According to HSE06, YTiSbO<sub>6</sub> (space group P312) has a computed VBM–CBM gap of 4.72 eV.
At the r2SCAN, from the optical spectrum level, Pt<sub>2</sub>AgGa (space group P4/mmm) (wavelength: 633, thickness: 10) shows a Drude plasma energy ħω_p of 6.91 eV.
In the lab, MgSe (F-43m) shows a band gap of 4.05 eV (zinc blende, 300 K). According to HSE06, zincblende MgSe (space group F-43m) has a computed minimum vertical gap between the valence and conduction bands of 3.67 eV and a computed band gap with SOC of 3.53 eV.
When Na2ZrF6 (P21/c) is measured, the volume is 13.34 Å³/atom (diffraction). At the PBE0 level, Na<sub>2</sub>ZrF<sub>6</sub> (space group P2<sub>1</sub>/c) shows a volume per atom of 13.6 A^3/atom.
At the r²SCAN level, a (001) slab of MgZrSb (space group I4/mmm) shows a surface energy γ of 0.57 J/m2.
At the r²SCAN level, ZrTi3N (space group Pm-3m) shows a volume per atom of 15.2 A^3/atom.
According to r2SCAN+rVV10, Cs<sub>3</sub>Tl<sub>7</sub>Bi<sub>4</sub> (space group C2/m) has a crystal density of 8.65 g cm⁻³, an E<sub>hull</sub> (compound itself excluded from the hull) of 16 meV per atom, a crystal binding energy relative to isolated atoms of 2.33 eV/atom and a DOS(E<sub>F</sub>) of 0.31 per eV per atom.
At the r²SCAN level, a (10-10) slab of Ti<sub>10</sub>Si<sub>3</sub>As<sub>3</sub> (space group P-62m) shows a surface energy γ of 1.90 J/m2.
At the PBEsol level, Zr<sub>3</sub>RhO (space group Cmcm) (temperature: 300) (remark: without scattering by electrons; metallic, and in good metals electrons carry most of the heat; the lattice part leaves out scattering by electrons, so may be too high) shows a lattice thermal conductivity along the most conductive direction at 300 K from the Boltzmann transport equation with PBEsol of 5.85 W/mK, a directionally averaged isotopically pure lattice thermal conductivity κ<sub>lat</sub> at 300 K from the Boltzmann transport equation with the PBEsol functional of 5.21 W/mK, a phonon thermal conductivity in the a direction at 300 K from the BTE with PBEsol force constants of 5.85 W/mK, a b-axis lattice thermal conductivity κ<sub>lat</sub> at 300 K (PBEsol, phonon BTE) of 4.21 W/mK and a κ<sub>L</sub> along the c axis at 300 K from the phonon BTE with PBEsol of 5.33 W/mK.
According to Meep, on r2SCAN+rVV10 with the gap of HSE06, TlBiSe<sub>2</sub> (space group R-3m) has a polarization extinction ratio (PER) of the wire grid at 193 nm of 3.6 dB and an optical transmission through the wire-grid polarizer (WGP) at 193 nm of 18 %.
At the r2SCAN+rVV10 level, TaW<sub>2</sub> (space group Fmmm) shows an incompressibility of 284 GPa.
At the r²SCAN level, a (10-10) slab of Ni<sub>2</sub>HfSb (space group P6<sub>3</sub>/mmc) (non-spin-polarized) shows a work function φ of 4.85 eV.
According to the Boltzmann equation for a metal (r2SCAN, scaled by Ziman's formula, with PBEsol's spin-orbit correction), InSn<sub>2</sub>S<sub>4</sub> (space group R-3m) (spin-orbit: if heavy) has a r2SCAN Ziman electron-phonon resistivity at 77 K, SOC-corrected where applicable of 20.29 μΩ·cm.
At the r²SCAN level, Sr<sub>3</sub>Ga<sub>2</sub>As<sub>4</sub> (space group C2/c) shows a formation energy per atom of -1.06 eV/atom.
According to r2SCAN, for the best-conducting or the mean polarisation, Nb<sub>5</sub>Cu<sub>4</sub>Si<sub>4</sub> (space group I4/m) (remark: above a zero of ε1 at 0.46 eV that is too damped to count) has a lowest plasmon energy for the most conductive or the average polarisation of 19.61 eV.
According to r2SCAN+rVV10, Bi2In2Se5 (space group P-3m1) has a computed minimum vertical gap between the valence and conduction bands of 0.52 eV.
Experimentally, Ni2Ga3 (P-3m1) has a volume of 13.89 Å³/atom (diffraction). According to r²SCAN, Ni<sub>2</sub>Ga<sub>3</sub> (space group P-3m1) has a volume per atom of 13.6 A^3/atom.
At the r²SCAN level, Ca<sub>2</sub>BiO<sub>4</sub> (space group Pbam) shows a formation energy per atom of -2.33 eV/atom.
At the r²SCAN level, La2Ga2Si3 (space group C2/m) shows a crystal density of 5.20 g cm⁻³, an E<sub>hull</sub> (compound itself excluded from the hull) of 138 meV per atom, a crystal binding energy relative to isolated atoms of 4.49 eV/atom and a DOS(E<sub>F</sub>) of 0.45 per eV per atom.
According to r2SCANh, Ba<sub>2</sub>BiNbO<sub>6</sub> (space group R-3) has a high-frequency dielectric constant ε<sub>∞</sub> of 5.18, a lowest zone-centre optical mode frequency of 22 1/cm and a maximum zone-center phonon frequency with LO-TO splitting of 769 1/cm.
As measured, HgWO4 (C2/c) has a formation enthalpy of -937 kJ/mol (298 K). At the r²SCAN level, HgWO<sub>4</sub> (space group P2/c) shows a formation energy per atom of -1.69 eV/atom.
According to r²SCAN, gamma-TiAl (space group P4/mmm) (remark: the magnetic order is undecided) has a maximum atomic magnetic moment μ<sub>max</sub> of 0.36 μ_B, a saturation magnetization of 0.00 T, a magnitude of the spin polarisation of the Fermi-level density of states of 0.00 % and a ferromagnetic stabilization energy relative to the lowest competing magnetic order of -1 meV per magnetic atom.
At the r2SCAN with independent particles and HSE06's gap level, Mg<sub>2</sub>Ti<sub>3</sub>O<sub>8</sub> (space group P6<sub>3</sub>mc) (gap: HSE06, wavelength: 589, thickness: 500) shows a polarization-dependent absorption edge shift of 0.17 eV, an abs. coeff. (589 nm) of 0.00 per μm, a theoretical maximum solar cell efficiency for a film 500 nm thick of 0.0 %, an electronic contribution to the relative permittivity at the independent-particle level of 4.40 and a ν<sub>d</sub> of 24.1.
According to r²SCAN, a (211) slab of Zr<sub>2</sub>Co (space group I4/mcm) has a work function φ of 3.86 eV.
At the HSE06 level, ZnIn<sub>4</sub>P<sub>4</sub>S (space group R3m) shows an electron complexity factor (HSE06) of 0.9, a m<sub>e</sub>* (HSE06, lightest direction) of 0.12 m0, a largest principal electron effective mass (HSE06) of 0.12 m0, a minimum vertical separation between the two lowest conduction bands near the CBM (HSE06) of 0.67 eV, an assured n-type complexity factor calculated with the HSE06 hybrid functional of 0.9 and an assured m*<sub>DOS</sub>,e (HSE06) of 0.11 m0.
According to r²SCAN, Sc2S (space group P4/nmm) (remark: the magnetic order is undecided) has a total magnetic moment per atom of 0.00 μB per atom.
According to AMSET without the carriers' screening of phonons (r2SCAN's bands fitted to HSE06's, with spin-orbit coupling), CaIn<sub>2</sub>O<sub>4</sub> (space group Fd-3m) has an electron mobility at 900 K (AMSET) of 15 cm²/Vs, a (S²σ)_max (n-type, T = 900 K, AMSET) of 2.8 μW/(cm K²), a Seebeck coefficient calculated with AMSET at 900 K and an electron concentration of 10¹⁹ cm⁻³ of -279 μV/K, a maximum figure of merit zT under electron doping at 900 K using an assumed lattice thermal conductivity of 0.20, an AMSET electron mobility along the second-best axis at 900 K of 15 cm²/Vs and an electron POP scattering rate at 900 K (undoped crystal) of 328.7 per ps.
At the HSE06 level, Bi<sub>2</sub>SeS<sub>2</sub> (space group R3m) shows a computed minimum vertical gap between the valence and conduction bands of 1.07 eV.
According to a photodiode's simulation (drift-diffusion from r2SCAN and HSE06, with an input set by hand), thortveitite (Sc<sub>2</sub>Si<sub>2</sub>O<sub>7</sub>) (space group C2/m) (wavelength: 193, thickness: 2000, diameter: 50, bias: 3, gap: HSE06, bands: semilocal, electron mobility: 41) (remark: with an input set by hand; for evenly absorbed light, since the calculation absorbs none) has a photodetector bandwidth of 0.52 GHz and a photodiode saturation current density of 137.9 A/cm².
According to AMSET without the carriers' screening of phonons (r2SCAN's bands fitted to HSE06's, with spin-orbit coupling), HgCd<sub>4</sub>Te<sub>5</sub> (space group R3m) has a hole mobility at 600 K (AMSET) of 24 cm²/Vs, an AMSET-calculated p-type power factor maximized over carrier concentration at 600 K of 5.5 μW/(cm K²), an AMSET thermopower at 600 K for 10¹⁹ cm⁻³ hole doping of 321 μV/K, a p-type zT_max at 600 K for an assumed κ<sub>lat</sub> of 0.28, a μ<sub>h</sub> (AMSET, 600 K, second-best axis) of 31 cm²/Vs and a 1/τ<sub>POP</sub> (holes, pure crystal, 600 K) of 124.1 per ps.
According to r²SCAN, a (210) slab of MgCdO<sub>2</sub> (space group Pna2<sub>1</sub>) has a surface energy γ of 1.19 J/m2.
At the PBEsol level, Sc<sub>3</sub>Ge<sub>4</sub> (space group Cmcm) (wavelength: 633, thickness: 10) shows a lowest of the three principal plasma energies of 2.65 eV, an intermediate-to-maximum principal plasma frequency ratio of 0.90, a power reflection coefficient at 633 nm of 53 %, a plasmonic FOM (−Re ε/Im ε) at 633 nm of 0.00, a perceptual lightness L* of 77 and a CIELAB red–green component of 1.